{"compound": "trigonal CuZnO2", "space_group": "#156", "method": "MACE-MPA-0 (machine-learned potential)", "remark": "without LO-TO splitting", "highest-frequency Γ mode without LO–TO splitting [cm⁻¹]": 498}
{"compound": "Mo2SSe2Te", "space_group": "P3m1", "system": "+2.25% shear strain between [11-20] and [0001]", "method": "MACE-MPA-0+D3(BJ) (machine-learned potential)", "remark": "without LO-TO splitting", "highest-frequency Γ mode without LO–TO splitting [cm⁻¹]": 413}
{"compound": "rocksalt ScN", "system": "+2.4% biaxial strain in the (001) plane", "experiment": "ScN (Fm-3m): highest zone-centre phonon 340.7 cm⁻¹ (film, spectroscopic ellipsometry)", "method": "revPBE", "remark": "without LO-TO splitting", "highest-frequency Γ mode without LO–TO splitting [cm⁻¹]": 317}
{"compound": "hexagonal Ti3Co3SiGe2", "space_group": "#189", "method": "PET-OMat-S (machine-learned potential)", "remark": "without LO-TO splitting", "highest-frequency Γ mode without LO–TO splitting [cm⁻¹]": 400}